Simulation summary

formula; space group; system; experiment; method; volume per atom [Å³ per atom]
zinc thioaluminate; P-42m; -; ZnAl2S4 (Fd-3m): volume = 17.88 Å³/atom (diffraction); DFT-PBEsol; 20.1
ordered Sn₀.₃₇₅Si₀.₁₂₅Ge₀.₅; Cm; under an applied pressure of 1 GPa; -; DFT-PBEsol; 26.3